Computed values

Task: estimate the DFT (r2SCAN) result for W2V2CN3 [Cmmm].
Answer: V/N 10 Å³ per atom

Task: estimate the hybrid DFT (HSE06) result for Ga2Se2S [R3m] (remark: doubtful: the cells may differ in a second way, such as a distortion that only some of them made, so their differences needn't come from the stated change).
Answer: computed direct band gap 1.958 eV and harmonic average of the effective mass of holes over crystal directions 0.685 m_e

Task: estimate the DD-r2SCANH result for C6F8O4 [P-1] (at 3 GPa).
Answer: computed direct band gap 7.093 eV

Q: What does rVV10 give for C12H9NOS2 [P2_1/c] (at 2 GPa) (remark: doubtful: the cell isn't fully relaxed)?
A: The V/N is 10 Å³ per atom.
When C12H9NOS2 (P21/c) at ambient pressure is measured, the volume is 11.04 Å³/atom (100 K, diffraction).

Task: estimate the DFT (r2SCAN) result for Fe3N8 [R-3m] (spins parallel).
Answer: V/N 9 Å³ per atom

Q: What does hybrid DFT (HSE06) give for Cu4CoSi2S7 [C2] (remark: not the ground state)?
A: The E_f is -0.7 eV/atom.

Q: What does DFT (PBEsol) give for VMnIrCo [Pmmm]?
A: The N(E) within ~0.2 eV of E_F is 0.913 states/eV per atom, the average Fermi velocity is 3.661 10⁵ m/s, the spin polarization near the Fermi level is -14.15 %, the max. atomic spin moment m_s is 1.771 μ_B, the orbital magnetic moment μ_L of the most magnetic species is 0.021 μ_B and the Voigt–Reuss–Hill shear modulus is 148.8 GPa.

Task: estimate the evGW@r2SCAN result for AlGeTaO6 [P42nm].
Answer: computed direct band gap 4.570 eV

Q: What does r2SCAN+rVV10 give for InB3N2P2 [Pmm2] (+3% biaxial strain in the (010) plane)?
A: The V/N is 15 Å³ per atom.

Q: What does rVV10 give for C5H6N2O4 [P-1] (at 6 GPa) (remark: doubtful)?
A: The harmonic average of the effective mass of holes over crystal directions is 4.360 m_e.

Task: estimate the rMS-RPBEl result for CoPtCu6 [P-6m2].
Answer: magnetization M 0.2 μ_B/atom

Task: estimate the BLYP result for yttrium monoselenide (YSe) [F-43m].
Answer: bulk modulus 46 GPa
Experimentally, YSe (Fm-3m) has a bulk modulus of 82 GPa (powder, high-pressure energy-dispersive XRD).

Task: estimate the DFT (r2SCAN) result for CuCo2GaTe4 [I-42m] (remark: not the ground state; doubtful).
Answer: crystallographic density D_x 6.413 g/cm^3, mean distance to the closest neighbouring atom 2.483 Å, lattice constant a 5.860 Å, unit-cell parameter c 11.48 Å and ⟨d⟩ from the Co site to its 4 NNs 2.443 Å

Task: estimate the rSCAN result for HfTaGe [I4/mmm].
Answer: N(E) within ~0.2 eV of E_F 0.396 states/eV per atom

Q: What does DFT (PBEsol) give for kesterite-type CZGS (-1% uniaxial strain along [110])?
A: The computed direct band gap is 0.620 eV.
When unstrained Cu2ZnGeS4 (I-4) is measured, the band gap is 2.07 eV (300 K, optical transmission).

Task: estimate the DFT (PBEsol) result for Sn4Hg2S3Te3 [Pm] (at 1 GPa).
Answer: V/N 28 Å³ per atom